crystal & space group & case & method & remark & result & lab value \\
\hline
orthorhombic MoW2Ge2Si4 & Fmm2 & (100) surface, film 9.2 angstroms in thickness & PBEsol & - & density of states N(E) averaged over approximately E_F ± 0.2 eV 0.591 states/eV per atom & - \\
tetragonal ordered Ge0.5Si2.5N4 & I-4 & point defect Al_Si (site 2 of 2), 1-in-20 replacement & PBE & - & lattice constant a 6.549 Å; cell parameter along the c axis 6.616 Å; average distance from the dopant site to its 4 nearest neighbors 1.887 Å; per-atom volume change ΔV/V_0 0.746 % & - \\
trigonal MoW2Nb3 & P3m1 & (11-20) surface, film 4.6 angstroms in thickness & LDA & doubtful: it includes the strain energy of another functional's geometry & surface energy per unit area 2.95 J m-2 & - \\
rhombohedral PtRh & R-3m & point defect Va_Rh⁰, in the rhodium-rich limit, using a cell of 32 atoms & PET-OMat-S (machine-learned potential) & - & defect formation enthalpy ΔH_f 1.15 eV & - \\
tetragonal Cu2HfSc & P4/mmm & (110) surface, film 6.8 angstroms in thickness & PBEsol & - & average distance from each atom to its closest neighbor 2.678 Å; z_max − z_min of the slab's atomic positions 4.804 Å; shortest interatomic distance 2.623 Å & - \\
D03 NiFe3 & - & (110) surface, film 7.9 angstroms in thickness & EAM (force field) & - & surface energy per unit area 1.56 J m-2 & - \\
Fe2CoAl & P4/mmm & neutral N interstitial, 32-atom cell & PBE & - & maximum atomic displacement in the host lattice 0.099 Å & - \\
Cd3HgS4 & P3m1 & neutral Cd vacancy (site 2 of 3), 32-atom cell, from the pure elements & PBEsol & - & defect formation enthalpy ΔH_f 3.89 eV & - \\
orthorhombic Ni2CoMn & Pmmm & (110) surface, film 6.1 angstroms in thickness & PBEsol & not the ground state; doubtful & density of states N(E) averaged over approximately E_F ± 0.2 eV 1.152 states/eV per atom; spin polarisation near the Fermi level -43.73 %; largest on-site spin moment 3.418 μB & - \\
rhombohedral Ga2In2As3Sb & R3m & (11-20) surface, film 6.4 angstroms in thickness & PBEsol & - & computed minimum direct energy gap 0.532 eV & - \\
rhombohedral Zn3SO6 & R3 & point defect Cu_Zn (site 3 of 3), 1-in-12 replacement & PBEsol & - & lattice constant a 5.026 Å; cell parameter along the c axis 13.76 Å; average distance from the dopant site to its 6 nearest neighbors 2.102 Å; per-atom volume change ΔV/V_0 -0.066 % & - \\
orthorhombic TiSrO3 & Amm2 & - & rigid-ion Morse (force field) & doubtful & cell volume per atom 12.1 Å^3/atom & TiSrO3 (Pm-3m): volume = 11.91 Å³/atom (diffraction) \\
orthorhombic Bi2O2Se & Fmmm & - & PBEsol & - & cell volume per atom 18.2 Å^3/atom & Bi2O2Se (I4/mmm): volume = 18.49 Å³/atom (diffraction) \\
Pt2Mo-type Ni2V & - & (001) surface, film 11.4 angstroms in thickness & PBEsol & - & density of states N(E) averaged over approximately E_F ± 0.2 eV 1.254 states/eV per atom & - \\
Ge3N4 & - & (0001)-oriented slab, thickness of about 8 Å, with substitution of the outermost N by P & PBE & - & E_vac − E_VBM 5.73 eV & - \\
fluorite-type CuAl2 & - & (110) surface, film 6.1 angstroms in thickness & LDA & doubtful: it includes the strain energy of another functional's geometry & surface energy per unit area 1.51 J m-2 & - \\